Calculated properties

Within r2SCAN, monoclinic In3N7Sc4 [C2/m] (+2% uniaxial strain along [010]) is found to have a volume of 12.0 Å^3/atom.

Within PBEsol, wurtzite ClCu (remark: without LO-TO splitting) is found to have a highest optical phonon frequency at Γ of 274 cm⁻¹. In experiments on ClCu (F-43m), the highest zone-centre phonon is 173 cm⁻¹ (single crystal, 80 K, Raman).

Within r2SCAN, orthorhombic AlFe3Ni3Sb [Amm2] (+1.5% biaxial strain in the (001) plane) is found to have a magnetization M of 1.05 μ_B/atom.

rhombohedral Hf2InN5Y2 [R-3m] was studied in SevenNet-l3i5 (machine-learned potential), where its formation energy per atom equals -1.40 eV atom⁻¹.

Within SevenNet-0+D3(BJ) (machine-learned potential), trigonal BiCs4F12Ta [P-3m1] is found to have a G_VRH of 5.42 GPa, a Hill-averaged Young's modulus of 14.35 GPa, a single-crystal elastic constant C11 of 24.96 GPa, a single-crystal elastic constant C12 of 10.93 GPa, a single-crystal elastic constant C13 of 8.96 GPa and a single-crystal elastic constant C33 of 16.66 GPa.

orthorhombic Al2As3In4N3 [Pmm2] was studied in PBEsol, where its longest center-to-vertex distance in the As coordination polyhedron equals 2.603 Å.

rutile O2Sn [P42/mnm] (+1% biaxial strain in the (001) plane) was studied in LDA, where its a equals 4.778 Å, its lattice parameter c equals 3.177 Å, its density equals 6.903 g/cm^3, its mean nearest-neighbour distance equals 2.059 Å, its minimum distance from O to its nearest neighbors equals 2.059 Å and its longest center-to-vertex distance in the O coordination polyhedron equals 2.067 Å. As measured, unstrained O2Sn (rutile, P42/mnm) has a = 4.738, c = 3.188 Å (299 K, X-ray diffraction) and a density of 6.85 g/cm³.

Within vdW-DF-cx, orthorhombic GeO6Si2 [C222] (+0.8% uniaxial strain along [001]) is found to have a volume of 14.7 Å^3/atom.

Within MACE-MPA-0 (machine-learned potential), rhombohedral BiCd2O6Ta [R-3] is found to have a minimum optical phonon frequency ω_min at the Γ point (imaginary modes negative) of -60.07 cm⁻¹.

monoclinic CdSe2Te2Zn3 [Pm] (+1.2% biaxial strain in the (001) plane) was studied in HSE06@PBE, where its calculated minimum direct band gap equals 1.409 eV.

Within PBE, cubic C4SiSn3 [P-43m] is found to have a hole effective mass mh* harmonically averaged over directions of 0.509 mₑ.

Within PBEsol, cubic perovskite BaO3Ti (remark: doubtful: the pseudopotential, basis or grid may have caused an error) is found to have an electron effective mass of 0.61 mₑ. As measured, BaO3Ti (phase not stated) has an electron mass of 10 m_e (smallest effective mass, slightly oxygen-deficient).

rhombohedral As3In4P [R3m] was studied in PBEsol, where its minimum optical phonon frequency ω_min at the Γ point (imaginary modes negative) equals 35.06 cm⁻¹.

Within r2SCAN, Hg2Mg3S2Se3 [R3m] is found to have a calculated minimum direct band gap of 0.601 eV.

layered perovskite O4RuSr2 [I4/mmm] (-1.5% biaxial strain in the (001) plane) was studied in PBEsol, where its volume equals 13.0 Å^3/atom. Experiment gives unstrained O4RuSr2 (I4/mmm) a volume of 13.63 Å³/atom (295 K, diffraction).

rhombohedral Al2Ga2InP5 [R3m] was studied in PBE, where its hole effective mass mh* harmonically averaged over directions equals 0.295 mₑ.

Within SCAN, elpasolite Cs2I6LaLi (remark: doubtful: it includes the strain energy of another functional's geometry) is found to have a formation energy per atom of -1.84 eV atom⁻¹.

A free-standing 2D crystal of SeSn was studied in GLLB-SC, where its calculated minimum direct band gap equals 1.512 eV.

B2 MnZn [Pm-3m] (+0.8% biaxial strain in the (001) plane) was studied in r2SCAN, where its magnetization M equals 0.00 μ_B/atom.

orthorhombic AgAl [Cmmm] (at 2.5 GPa) was studied in PBEsol, where its density of states N(E) averaged over approximately EF ± 0.2 eV equals 0.265 states/eV per atom and its mean carrier speed at the Fermi energy equals 10.46 10⁵ m/s.

tetragonal NiPtRu2 [P4mm] (-1.2% biaxial strain in the (001) plane) was studied in PBE, where its a equals 2.664 Å, its lattice parameter c equals 7.558 Å, its density equals 14.11 g/cm^3, its mean nearest-neighbour distance equals 2.627 Å, its minimum distance from Ni to its nearest neighbors equals 2.608 Å and its longest center-to-vertex distance in the Ni coordination polyhedron equals 2.673 Å.

Within PET-OMAD-S (machine-learned potential), rhombohedral AlNb3PtTa3 [R3] (+1.5% biaxial strain in the (0001) plane) is found to have a volume of 17.2 Å^3/atom.

Within PET-MAD-S 1.6 (machine-learned potential), orthorhombic Al2Ru [Fddd] (+1% uniaxial strain along [100]) is found to have a minimum optical phonon frequency ω_min at the Γ point (imaginary modes negative) of 122.4 cm⁻¹.

Within LDA, orthorhombic MnMoO4 [Cmmm] is found to have a calculated band-gap energy of 0.00 eV.

NiAs-type NiS (+1.2% biaxial strain in the (0001) plane) was studied in LDA, where its volume equals 12.6 Å^3/atom. When unstrained NiS (P63/mmc) is measured, the volume is 13.60 Å³/atom (diffraction).

Within PET-MAD-S 1.6 (machine-learned potential), tetragonal C5Si4Sn [I-4m2] (-0.75% biaxial strain in the (100) plane) is found to have a volume of 11.2 Å^3/atom.

Within GFN1-xTB (tight binding), rhombohedral Co4GeSi3 [R3] (at 4 GPa) is found to have a volume of 11.4 Å^3/atom.

monoclinic Bi5Pd3Rh3Sb [Cm] was studied in MACE-MPA-0 (machine-learned potential) (remark: without LO-TO splitting), where its highest optical phonon frequency at Γ equals 157 cm⁻¹.

orthorhombic CdSSeZn [Pmm2] was studied in LDA, where its G_VRH equals 23.93 GPa, its Hill-averaged Young's modulus equals 64.29 GPa, its Hill-averaged Poisson ratio equals 0.344, its polycrystalline longitudinal sound velocity equals 4.381 km s⁻¹ and its isotropic aggregate VS equals 2.139 km s⁻¹.

CuSrLaTeO6 [F-43m] was studied in HSE06, where its calculated band-gap energy equals 0.00 eV.

tetragonal FeMnNiPt [P4mm] (+3% biaxial strain in the (100) plane) was studied in PBEsol, where its calculated band-gap energy equals 0.00 eV.

tetragonal BaO6SrZr2 [P4/mmm] was studied in GW (G0W0 from PBE), where its calculated band-gap energy equals 4.75 eV.